DFT results

At the r2SCAN+rVV10 level, the (10-10) surface plane of NaLiTiF6 (space group No. 149) (against: InP) shows an ionisation potential (IP) with the slab's exchange-correlation functional of 8.96 eV and a χ (same functional as the slab calculation) of 3.38 eV. Experimentally, AcOBr (P4/nmm) has a density of 7.89 g/cm³ (298 K). According to r²SCAN, AcOBr (space group No. 129) has a density of 7.61 g/cc, an energy above the convex hull of competing phases of -189 meV atom⁻¹ and an atomisation energy per atom of 5.87 eV/atom. At the DFT code (r2SCAN) level, a crystal of Cu2O grown at anion share 0.8 and a temperature of 640 °C, with sodium doping of 10^16 per cm³ shows an acceptor energy level of 0.145 eV and a log10 of the compensating charge density in cm⁻³ of 14.12. According to r2SCAN, with faces that a learned potential relaxed and DFT didn't, NdBiOS2 (space group P4/nmm) has a formation energy of a 5 nm nanoparticle from MLIP-relaxed slabs (no DFT relaxation) of -1.770 eV/atom. According to VASP (PBEsol with hybrid band edges), BP, doped with 10^19.6 cm⁻³ Be, grown at 1100 °C with anion share 0.5 has a log10 of the free hole concentration p in cm⁻³ of 19.59, an acceptor energy level of 0.0792 eV, a base-10 logarithm of the equilibrium solubility in cm⁻³ of 18.90 and a supersaturation in energy terms of 0.394 eV. According to r2SCAN+rVV10, KPtSb (space group No. 194) has a computed VBM–CBM gap of 0.00 eV. At the r²SCAN level, La3Hf5Be12 (space group R-3m) shows an E_f of -0.12 eV/atom. At the r²SCAN level, SrNi2 (space group No. 227) shows a mean atomic volume of 16.6 A^3/atom. At the VASP (RPBE) level, the −1.5% strained Os3Au/Os(0001) surface at 10000 Pa and 70 °C shows an energy of the most favorable exchange with the second layer of 2.26 eV, a forward barrier of the O + H step of 1.44 eV, a forward activation energy of the OH + H step of 1.06 eV and a decimal logarithm of the time required for cleaning, in s of 6.93. According to r²SCAN, Ni3GaAl2 (space group P-3m1) has a density of 7.05 g/cc, an energy above the convex hull of competing phases of 10 meV atom⁻¹, an atomisation energy per atom of 4.57 eV/atom and a density of states at the Fermi level of 0.40 per eV per atom. At the r2SCAN+rVV10 level, Cs2Pd7Sb2 (space group No. 150) shows a net magnetization of 0.00 Bohr magnetons per atom. At the r²SCAN level, a neutral V_{O} center in RbKBi2O6 (space group No. 146) (O-rich chemical potentials) shows an E_f of 1.49 eV. According to r²SCAN, Ac2IF5 (space group P-3m1) has a density of 7.02 g/cc, an energy above the convex hull of competing phases of 7 meV atom⁻¹ and an atomisation energy per atom of 5.72 eV/atom. At the r2SCAN+rVV10 level, the (10-11) surface plane of LiYSi (space group No. 189) shows an E_surf of 1.41 J m⁻². According to r²SCAN, the (010) surface of LiMgPd (space group Cmmm) has a work function φ of 2.70 eV. Measurements on Li2HfO3 (Cc) find a density of 6.54 g/cm³ (directly measured, not X-ray density). According to r²SCAN, Li2HfO3 (space group No. 15) has a density of 6.69 g/cc, an energy above the convex hull of competing phases of -23 meV atom⁻¹ and an atomisation energy per atom of 6.01 eV/atom. According to r²SCAN, the (321) surface plane of Ti5AlSb2 (space group No. 140) has an E_surf of 1.69 J m⁻². According to PET-MAD, the (001) surface plane of ThCo2Si2 (space group No. 139) has a MLIP molecular adsorption energy of N2 (MLIP-relaxed structures) of -1.72 eV. According to r²SCAN, CsTh2ZrAs4 (space group No. 166) has a computed VBM–CBM gap of 0.00 eV. In experiments on ThCu2 (P6/mmm), the volume is 19.29 Å³/atom (diffraction). According to GGA-PBE, ThCu2 (space group P6/mmm) has a mean atomic volume of 19.5 A^3/atom. According to r²SCAN, CsInF4 (space group Cmcm) has an E_f of -2.93 eV/atom. In experiments on Mg3TeO6 (R-3), the density is 4.47 g/cm³ (rhombohedral Mg3TeO6 type, X-ray density). At the r²SCAN level, Mg3TeO6 (space group R-3) shows a density of 4.47 g/cc, an energy above the convex hull of competing phases of -49 meV atom⁻¹ and an atomisation energy per atom of 4.78 eV/atom. At the r2SCAN+rVV10 level, CaN (space group No. 12) shows a mean atomic volume of 17.3 A^3/atom. At the r2SCAN+rVV10 level, alpha-CsHF2 shows a mean atomic volume of 17.7 A^3/atom. At the r²SCAN level, GaAlO3 (space group Pna21) shows a density of 5.00 g/cc, an energy above the convex hull of competing phases of 27 meV atom⁻¹ and an atomisation energy per atom of 5.66 eV/atom. At the GGA-PBE level, ThSi (space group Pnma) shows a net magnetization of 0.00 Bohr magnetons per atom. At the r²SCAN level, Na2ZnS2 (space group Ibam) shows a hydrogenic donor ionization energy ED of 47.73 meV, an aB* of a hydrogen-like donor of 15.1 Å and a static permittivity εs in the screened Coulomb potential of a point charge of 10.2. At the DFT code (PBEsol) level, SiO2: α-quartz with 2 B and 3 O added, in charge state −2, structure 780d2a shows an energy relative to the initial configuration of -1.10 eV. According to VASP (PBEsol), Ge grown at 900 °C and doped with B to 10^20 cm⁻³ has a log10 of the free hole concentration p in cm⁻³ of 20.00, a base-10 logarithm of the equilibrium solubility in cm⁻³ of 19.72 and a supersaturation in energy terms of 0.113 eV. At the DFT code (r2SCAN, Freysoldt) level, threefold vacancy beside Sr in HfO2 at Δμ(O) = −2 eV shows a thermal ionization energy of the first trapped electron of 1.34 eV, an optical depth of the first trapped electron of 2.29 eV, an effective U of 0.996 eV and an EB of 1.87 eV. At the HSE level, Tl2WSe4 (space group No. 21) shows a computed minimum direct band gap of 1.74 eV. At the r2SCAN, with faces that a learned potential relaxed and DFT didn't level, La2H2Se (space group No. 164) (face: (0 0 1)) shows a formation energy of a 5 nm nanoparticle from MLIP-relaxed slabs (no DFT relaxation) of -1.206 eV/atom.